Simulation summary

Q: What does HSE06 give for tetragonal Zn2GeSiAs4 (I-4)?
A: The computed smallest direct band-gap energy E_g,dir is 1.52 eV and the computed energy gap including spin-orbit interaction is 1.33 eV.

Q: What does HSE06 give for monoclinic InAlO3 (C2/m)?
A: The computed smallest direct band-gap energy E_g,dir is 4.47 eV, the density is 5.36 g/cm^3 and the ΔE vs. competing phases is 33 meV/atom.

Task: estimate the HSE06 result for orthorhombic Sr2Pb (Pnma).
Answer: computed smallest direct band-gap energy E_g,dir 0.26 eV and computed energy gap including spin-orbit interaction 0.10 eV

Task: estimate the HSE06 result for trigonal Mg2Al2Te2S3 (P-3m1).
Answer: computed smallest direct band-gap energy E_g,dir 3.66 eV and computed energy gap including spin-orbit interaction 2.68 eV

Q: What does HSEsol give for monoclinic Mn3Ga2O8 (C2/m)?
A: The computed smallest direct band-gap energy E_g,dir is 2.67 eV, the density is 5.00 g/cm^3 and the ΔE vs. competing phases is 8 meV/atom.

Q: What does HSEsol give for cubic K4CS4 (P-43m) (no spin)?
A: The computed smallest direct band-gap energy E_g,dir is 2.71 eV and the density is 2.10 g/cm^3.

Task: estimate the HSE06 result for monoclinic Mg3Mo2O9 (P2_1/m).
Answer: computed smallest direct band-gap energy E_g,dir 5.43 eV

Task: estimate the HSE06 result for monoclinic K2Ti2O5 (C2/m).
Answer: computed smallest direct band-gap energy E_g,dir 5.05 eV

Q: What does HSE06 give for Sr2NdBiO6 (P21/c) (remark: 4f levels left out)?
A: The computed smallest direct band-gap energy E_g,dir is 3.87 eV and the computed energy gap including spin-orbit interaction is 3.56 eV.

Task: estimate the r2SCAN+rVV10 result for monoclinic Ag3PTe4 (P2_1) (no spin).
Answer: computed smallest direct band-gap energy E_g,dir 0.50 eV

Q: What does HSE06 give for monoclinic InIr2O6 (P2_1/m)?
A: The computed smallest direct band-gap energy E_g,dir is 0.63 eV.

Q: What does HSE06 give for orthorhombic Sr2CdO3 (Cmcm)?
A: The computed smallest direct band-gap energy E_g,dir is 3.48 eV, the computed energy gap including spin-orbit interaction is 3.00 eV, the density is 5.04 g/cm^3 and the ΔE vs. competing phases is 45 meV/atom.

Q: What does HSE06 give for orthorhombic Mn2GeSe4 (Pnma)?
A: The computed smallest direct band-gap energy E_g,dir is 1.40 eV and the computed energy gap including spin-orbit interaction is 1.33 eV.

Task: estimate the HSE06 result for triclinic TiNbSbO6 (P-1).
Answer: computed smallest direct band-gap energy E_g,dir 3.44 eV and computed energy gap including spin-orbit interaction 3.44 eV

Q: What does r2SCAN give for monoclinic VSe2I2 (C2/m)?
A: The computed smallest direct band-gap energy E_g,dir is 1.00 eV.

Q: What does HSE06 give for monoclinic ZnAsS3 (C2/m)?
A: The computed smallest direct band-gap energy E_g,dir is 2.73 eV and the computed energy gap including spin-orbit interaction is 2.62 eV.

Task: estimate the HSE06 result for corundum-type Mg4Ta2O9 (P-3c1).
Answer: computed smallest direct band-gap energy E_g,dir 5.97 eV

Q: What does HSE06 give for orthorhombic ZnBe2Te3 (Imm2)?
A: The computed smallest direct band-gap energy E_g,dir is 2.94 eV.

Task: estimate the HSE06 result for cubic NaAg3TiTe4 (P-43m).
Answer: computed smallest direct band-gap energy E_g,dir 2.02 eV and computed energy gap including spin-orbit interaction 1.74 eV

Q: What does r2SCAN+U give for Gd2Mo3O12 (C2/c)?
A: The computed smallest direct band-gap energy E_g,dir is 3.65 eV and the computed energy gap including spin-orbit interaction is 3.62 eV.

Task: estimate the HSE06 result for monoclinic AsSe2 (C2).
Answer: computed smallest direct band-gap energy E_g,dir 1.89 eV and computed energy gap including spin-orbit interaction 1.73 eV

Task: estimate the HSE06 result for monoclinic SrAgO2 (C2/m).
Answer: computed smallest direct band-gap energy E_g,dir 2.01 eV, computed energy gap including spin-orbit interaction 1.90 eV, density 6.10 g/cm^3 and ΔE vs. competing phases 23 meV/atom

Task: estimate the r2SCAN+rVV10 result for tetragonal Cd2SnSe4 (I-4).
Answer: computed smallest direct band-gap energy E_g,dir 1.19 eV

Task: estimate the HSE06 result for tetragonal Li4NpO5 (I4/m).
Answer: computed smallest direct band-gap energy E_g,dir 4.27 eV, density 5.88 g/cm^3 and ΔE vs. competing phases -17 meV/atom

Experimentally, CuInSnS4 (I-4) has a band gap of 1.4 eV (nanostructure, UV-vis absorption). Experimentally, CuInSnS4 (alloy, Fd-3m) has a band gap of 1.58 eV (80 K, photoluminescence).
Task: estimate the HSE06 result for tetragonal CuInSnS4 (P4_122).
Answer: computed smallest direct band-gap energy E_g,dir 1.92 eV and computed energy gap including spin-orbit interaction 1.74 eV

Experimentally, Gd3Al5O12 (Ia-3d) has an optical gap of 5.87 eV (garnet, UV/vis absorption).
Q: What does BEEF-vdW give for Gd3Al5O12 garnet?
A: The computed smallest direct band-gap energy E_g,dir is 3.37 eV.

Task: estimate the HSE06 result for orthorhombic Gd3GaO6 (Cmc2_1).
Answer: computed smallest direct band-gap energy E_g,dir 5.43 eV

Q: What does HSE06 give for monoclinic Ag2B2SeS3 (C2)?
A: The computed smallest direct band-gap energy E_g,dir is 2.90 eV and the computed energy gap including spin-orbit interaction is 2.72 eV.

Task: estimate the HSE06 result for monoclinic Sc2GeO5 (C2/c).
Answer: computed smallest direct band-gap energy E_g,dir 6.21 eV, density 3.98 g/cm^3 and ΔE vs. competing phases -18 meV/atom

Q: What does HSE06 give for Li4Sn3S8 (R-3m)?
A: The computed smallest direct band-gap energy E_g,dir is 1.98 eV and the computed energy gap including spin-orbit interaction is 1.91 eV.

Q: What does HSE06 give for trigonal CsAsTeO6 (P312)?
A: The computed smallest direct band-gap energy E_g,dir is 5.20 eV, the computed energy gap including spin-orbit interaction is 4.89 eV, the density is 4.76 g/cm^3 and the ΔE vs. competing phases is -48 meV/atom.

Task: estimate the rev-vdW-DF2 result for 1T-HfS2.
Answer: computed smallest direct band-gap energy E_g,dir 1.78 eV